Simulation summary

| compound | symmetry | system | theory | remark | result | expt. |
|---|---|---|---|---|---|---|
| TaZn$_{3}$ | P4/mmm, No. 123 | - | r²SCAN | - | volume 14.8 Å³ per atom | - |
| zinc-blende gallium nitride | - | - | GFN1-xTB (tight binding) | - | volume 12.9 Å³ per atom | GaN (P63mc): volume 11.52 Å³/atom (diffraction) |
| silicon carbide | Imm2, No. 44 | (100) plane strained biaxially by +1.6% | PBEsol | without LO-TO splitting | highest-frequency Γ mode without LO–TO splitting 880 cm⁻¹ | unstrained SiC (3-layer polytype, F-43m): highest zone-centre phonon 795 cm⁻¹ (Raman) |
| ordered ZnSi$_{0.5}$Ge$_{0.5}$Se$_{3}$ | R3, No. 146 | -1.5% [0001] uniaxial strain | r²SCAN+D3(BJ) | - | energy difference ΔE with respect to the unstrained lattice 0.587 meV per atom; σ$_{uniaxial}$ (tensile > 0) -0.588 GPa | - |
| MoRu$_{7}$ | Fmm2, No. 42 | - | PBEsol | without LO-TO splitting | highest-frequency Γ mode without LO–TO splitting 262 cm⁻¹ | - |
| CdZn4Te5 | P3m1 | -1% biaxial strain in the (0001) plane | HSE06 | - | calculated energy gap 1.83 eV | - |
| ZrPdP | P$\bar{6}$2m, No. 189 | - | r²SCAN+rVV10 | - | density of states within about 0.2 eV of the Fermi energy 0.648 states/eV per atom | - |
| zinc-blende beryllium sulfide | - | (110) plane strained biaxially by +2% | r²SCAN | - | volume 14.9 Å³ per atom | - |
| ordered Ba$_{0.8}$Ca$_{0.2}$Te | I4/mmm, No. 139 | - | PBEsol | - | volume 39.9 Å³ per atom | - |
| RbSrSbCl6 | P312 | on the lattice of RbCaSbCl6 | HSE06 | - | calculated min. direct gap 4.449 eV | - |
| CuAgHgGeS$_{4}$ | I$\bar{4}$, No. 82 | - | LDA | - | transverse wave speed c$_{T}$ in a polycrystalline solid 2.007 km s⁻¹; Debye temperature from elastic constants 246.8 K | - |
| wurtzite cadmium selenide | P6$_{3}$mc, No. 186 | - | LDA | without LO-TO splitting | highest-frequency Γ mode without LO–TO splitting 192 cm⁻¹ | - |